DFT results

- ThPt₅ in P6/mmm, #191: PBEsol formation energy -0.79 eV/atom
- KTaO₂S in P4/mmm, #123: HSE06 theoretical smallest direct gap 1.369 eV
- TiTaSiGe in Pmmm, #47: PET-OMAD-S (machine-learned potential) formation energy -0.39 eV/atom
- Nb₂CN in P4/nmm, #129, uniaxial strain ∥ [001]: -1.6%: PET-OMAD-S (machine-learned potential) volume 10.7 Å³/atom
- AgIn2 in R3m, +1.5% uniaxial strain along [11-20]: PBE (remark: doubtful: the cells may differ in a second way, such as a distortion that only some of them made, so their differences needn't come from the stated change) lattice constant a 3.419 Å, lattice constant c 21.15 Å, density 7.799 g/cm³, mean distance to the nearest neighbour 2.919 Å, shortest distance from In to its first shell of neighbours 2.919 Å, longest distance from In to its first shell of neighbours 3.920 Å
- Sr2ZrTiO6 in P4/mbm: PW91 (remark: doubtful) electron effective mass 0.66 m_e
- K2Hg3Ge2S8 in C2: r²SCAN+D3(BJ) (remark: doubtful: it includes the strain energy of another functional's geometry) formation energy -0.69 eV/atom
- CrFeO3 in R-3: PBE+U largest spin moment on one atom 4.260 μB
- rock-salt InN: rSCAN volume 12.5 Å³/atom [experiment: InN (P63mc): volume 15.39 Å³/atom (diffraction)]
- TaWTe₄ in P6̄m2, #187: r2SCAN density of states within about 0.2 eV of the Fermi level 0.476 states/eV per atom
- TaW in R3̄m, #166: PBE density 17.80 g/cm³, mean distance to the nearest neighbour 2.798 Å, lattice constant a 9.180 Å, lattice constant c 5.596 Å
- β-tridymite SiO₂: HSE06@PBE theoretical smallest direct gap 7.190 eV [experiment: SiO2 (P42/mnm): optical gap 8.75 eV (single crystal, 290 K, optical absorption threshold)]